Task: estimate the r²SCAN result for a neutral vacant Hf site (Va_Hf) in Y2HfS5 (C2/m, No. 12).
Answer: change in total cell magnetization due to one vacancy 0.00 μB

Q: What does the study of a defect (r2SCAN+rVV10, against HSE06's band edges, with one trapped carrier's self-interaction removed) give for B on the C site (B_C) in GeSi3C4 (I-42m, No. 121)?
A: The ΔHf of the defect at EF = E_VBM + Eg/2 in its most favorable growth limit is 2.06 eV.

Q: What does r²SCAN give for Li2Hf3Te7 (R3, No. 146)?
A: The formation energy per atom is -1.01 eV atom⁻¹.

Q: What does r²SCAN give for PtSnOsTe2S (P21)?
A: The cell volume per atom is 21.1 Å3/atom.

Q: What does r²SCAN give for PtIn (31-3) (C2/m, No. 12)?
A: The E_ads(H) from r2SCAN is -0.49 eV, the E_ads(S) from r2SCAN is -1.16 eV and the E_ads(H) − E_ads(S) (r2SCAN) is 0.67 eV.

Q: What does r2SCAN+rVV10 give for a neutral vacant Ge site (Va_Ge) in HfGeTe4 (Cmc21, No. 36)?
A: The change in total cell magnetization due to one vacancy is 0.00 μB.

Task: estimate the r2SCAN+D4 result for W12Po2Se11S11 (0001) (P3, No. 143).
Answer: surface energy per unit area 0.17 J/m²

Task: estimate the r2SCAN0 result for SnO2 (C2/m).
Answer: cell volume per atom 12.2 Å3/atom
Experiment gives SnO2 (P42/mnm) a volume of 11.92 Å³/atom (diffraction).

Q: What does r2SCAN+rVV10 give for PtGe5As2 (P-1)?
A: The bulk elastic modulus is 97 GPa.

Task: estimate the r2SCAN+rVV10 result for GeO2 (P-3m1).
Answer: cell volume per atom 10.8 Å3/atom
Experimentally, GeO2 (P42/mnm) has a volume of 9.21 Å³/atom (diffraction).

Task: estimate the r²SCAN result for La2GeSi3 (Imm2, No. 44).
Answer: cell volume per atom 22.4 Å3/atom

Task: estimate the an estimate of Ce³⁺'s light (PBEsol ΔSCF and a learned potential's force constants) result for Cs3Y2I9 (P-3m1, No. 164).
Answer: estimated ΔE_Stokes(Ce³⁺) 0.15 eV and est. emission FWHM per band (Ce³⁺ doublet, 300 K) 148 meV

Task: estimate the r²SCAN result for LiSn2Te3 (111) (P4/mmm, No. 123) (remark: perhaps lowered by a distortion).
Answer: surface energy per unit area 0.20 J/m²

Task: estimate the r2SCAN+rVV10 result for La4Ac2CuW2O13Cl5 (P-1, No. 2).
Answer: formation energy per atom -3.13 eV atom⁻¹

Task: estimate the r²SCAN result for BaCaBe4N4 (P4/nbm, No. 125).
Answer: ion-clamped dielectric constant (r²SCAN) 5.01

Q: What does r²SCAN give for BiZr31O64 (Amm2)?
A: The cell volume per atom is 11.4 Å3/atom.

Q: What does learned potential, on a structure that it relaxed and DFT didn't give for Pt4Cu3Ga (101) (I4/mmm, No. 139)?
A: The MLIP adsorption energy of O (MLIP-relaxed structure, no DFT relaxation) is 1.29 eV, the MLIP adsorption energy of OH at the MLIP-relaxed geometry, without DFT relaxation is 0.29 eV and the MLIP-predicted ΔE_O* − ΔE_OH* on a structure relaxed with the MLIP only is 1.00 eV.

Task: estimate the r²SCAN result for Mg9Ir2Te59O130 (P1, No. 1).
Answer: density ρ 5.91 g/cc, energy above the lowest-energy combination of other phases 17 meV atom⁻¹ and atomisation energy per atom 3.90 eV atom⁻¹

Q: What does r²SCAN give for Ac4Ni3Ir (Pmm2)?
A: The density ρ is 10.33 g/cc, the energy above the lowest-energy combination of other phases is 63 meV atom⁻¹, the atomisation energy per atom is 4.72 eV atom⁻¹ and the density of states at the Fermi level is 0.68 per eV per atom.

Q: What does r2SCAN+rVV10 give for Hg10GeTcTe4S8 (P1, No. 1)?
A: The shear modulus G is 11 GPa and the Young's modulus E is 31 GPa.

Q: What does r²SCAN give for NaRhSi2O6 (110) (C2/c, No. 15)?
A: The surface energy per unit area is 1.40 J/m².

Task: estimate the r²SCAN result for pyrochlore Pt2In2O7 (111) (remark: may be polar).
Answer: surface energy per unit area 1.77 J/m²

Q: What does r²SCAN give for Sm2Zr2O5S2 (I4/mmm, No. 139)?
A: The shear modulus G is 54 GPa and the Young's modulus E is 144 GPa.

Task: estimate the r2SCAN+rVV10 result for MgBeF4 (10-14) (P3121, No. 152).
Answer: surface energy per unit area 0.50 J/m²

Q: What does r²SCAN give for CoNi3Si4 (P21/m)?
A: The formation energy per atom is -0.47 eV atom⁻¹.

Task: estimate the HSE06 result for BaThS3 (Pnma).
Answer: theoretical minimum direct energy gap 2.45 eV and theoretical band gap including spin-orbit coupling 2.38 eV

Task: estimate the DD-RSH-CAM result for CsSi (C2/c, No. 15) (against: water).
Answer: theoretical DD-RSH-CAM band gap 2.53 eV

Task: estimate the HSE06 result for Ni2PtIrO8 (Cmm2, No. 35).
Answer: density ρ 8.89 g/cc and energy above the lowest-energy combination of other phases 148 meV atom⁻¹

Q: What does r2SCAN+rVV10 give for PdSc2Te2 (P-3m1, No. 164)?
A: The density ρ is 5.46 g/cc, the energy above the lowest-energy combination of other phases is 438 meV atom⁻¹, the atomisation energy per atom is 4.43 eV atom⁻¹ and the density of states at the Fermi level is 0.39 per eV per atom.

Q: What does r²SCAN give for BiAsO3 (P212121, No. 19)?
A: The shear modulus G is 28 GPa and the Young's modulus E is 69 GPa.

Q: What does r²SCAN give for NaSc7Ta4WC9F6 (Cm, No. 8)?
A: The formation energy per atom is -1.78 eV atom⁻¹.

Q: What does r2SCAN+rVV10 give for SnI2 (0001) (P-3m1, No. 164)?
A: The ionization energy (IE) calculated with a semilocal XC functional is 5.53 eV and the EA (semi-local DFT) is 3.69 eV.
In experiments on SnI2 (C2/m), the ionisation energy is 5.64 eV (film, UPS).